Calculated properties

When a neutral Al vacancy (3-fold site) in Sr5InAl8 (R-3m) (28-atom cell) is calculated with DFT (r2SCAN), the mean outward shift of the defect site's first shell of neighbours is -0.059 Å and the largest shift of a host atom is 0.159 Å.

We ran r²SCAN+rVV10 on a neutral B interstitial in Ta4AlSi (P4/mcc) (24-atom cell) and found that its density of states within about 0.4 eV of the Fermi level is 0.517 states/eV per atom.

We ran hybrid DFT (HSE06) on the nickel tin arsenide Ni2SnAs (Pmmn) (remark: doubtful: it includes the strain energy of another functional's geometry) and found that its energy of formation is -0.3 eV per atom.

When a (100)-oriented surface of magnesium copper indium sulfide Mg2CuInS4 (I-42m) (8.4 Å thick) is calculated with DFT-PBEsol, the ionization potential is 5.0 eV.

When the (110) surface of IrRhZnAl (F-43m) (6.3 Å film) is calculated with optB88-vdW (remark: doubtful), the density of states within about 0.2 eV of the Fermi level is 0.595 states/eV per atom.

When the neutral As_i defect in Ga6AlAsSb6 (R3m) (42-site supercell, all Δμ = 0 relative to the elemental phases) is calculated with hybrid DFT (HSE06) (remark: doubtful: it includes the strain energy of another functional's geometry), the defect formation energy is 2.7 eV.

We ran hybrid DFT (HSE06) on the Hg_Al defect (site 6 of 6) in Ga2Al6N7P (P3m1) (1 of 18 replaced) (remark: doubtful: it includes the strain energy of another functional's geometry) and found that its substitution energy is 4.3 eV.

We ran hybrid DFT (HSE06) on the (110) surface of Rb4Hg2O (C2/m) (4.1 Å film) and found that its work function is 2.2 eV.

We ran hybrid DFT (HSE06) on a (110)-oriented surface of MgCdSSe (Pmn2_1) (10.8 Å thick) and found that its ionization potential is 6.6 eV.

When the Sr_Np defect in neptunium hydride NpH3 (P-3m1) (1 of 12 replaced) is calculated with DFT-PBEsol, the lattice constant a is 3.637 Å, the lattice constant c is 6.508 Å, the mean distance from the doped site to its 11 nearest neighbours is 2.401 Å and the change in volume per atom is 1.557 %.

We ran PBEsol+DMFT on the manganese telluride MnTe2 (Cmcm) and found that its largest lasting moment of a d shell in the paramagnet is 3.328 μB and its largest instantaneous moment of a d shell is 3.519 μB.

When a (010)-oriented surface of scandium gallium nitride ScGaN2 (Cm) (6.7 Å thick) is calculated with CHGNet 0.3.0 (machine-learned potential), the surface energy is 0.9 J/m².

When Cs4TeHI (I4mm) is calculated with DFT (r2SCAN), the hole mass (harmonic mean over directions) is 1.543 m_e, the shear modulus (Hill average) is 4.96 GPa, the Young's modulus (Hill average) is 12.86 GPa, the elastic constant C11 is 18.31 GPa and the elastic constant C12 is 3.70 GPa.

When a (010)-oriented surface of Ta2NbW3 intermetallic (Cmmm) (13.6 Å thick) is calculated with r²SCAN+D3(BJ) (remark: doubtful: it includes the strain energy of another functional's geometry), the surface energy is 3.5 J/m².

We ran BEEF-vdW on the neutral V_Mo defect in Ta3W3Mo intermetallic (Cm) (28-atom supercell) and found that its density of states within about 0.4 eV of the Fermi level is 0.763 states/eV per atom.

When a two-dimensional (2D) nanosheet of Sb4S3Te3 (P2/m) (layer number N = 1) is calculated with vdW-DF-cx, the ionization potential is 5.1 eV.

We ran hybrid DFT (HSE06) on Zr4RuRh (P4/mmm) and found that its density of states within about 0.4 eV of the Fermi level is 0.620 states/eV per atom.

We ran DFT (r2SCAN) on the O_N defect in zirconium nitride Zr2N (I4_1/amd) (1 of 10 replaced) and found that its substitution energy is -1.6 eV.

When a (001)-oriented surface of Nb (Cccm) (21.6 Å thick) is calculated with DFT-PBEsol, the work function is 4.6 eV. Measurements on Nb (bcc, Im-3m) find a work function of 4.02 eV (single crystal, (001) face).

When the Na_Li defect (site 2 of 3) in lithium tantalum oxide Li7TaO6 (R3) (1 of 14 replaced) is calculated with DFT (r2SCAN), the substitution energy is 1.4 eV.

We ran DFT-PBEsol on the neutral V_C defect (next to 3 Si and 1 Ti) in TiSi2NbC4 (P3m1) (32-atom supercell) and found that its density of states within about 0.4 eV of the Fermi level is 0.341 states/eV per atom.

When the (110) surface of BiAsSe (Pnma) (7.0 Å film) is calculated with DFT (r2SCAN), the mean distance to the nearest neighbour is 2.595 Å, the distance between the film's outermost nuclei is 6.561 Å and the shortest distance between two atoms is 2.398 Å.

We ran DFT (r2SCAN) on Al substituting for Tl in Na2TlFeO4 (P2/m) (1 in 4) and found that its net spin moment of the cell is 0.000 μB and its largest spin moment on one atom is 4.046 μB.

When TaVO5 (P-1) is calculated with CHGNet 0.3.0 (machine-learned potential), the volume is 12 Å³ per atom. When TaVO5 (Pnma) is measured, the volume is 16.19 Å³/atom (diffraction).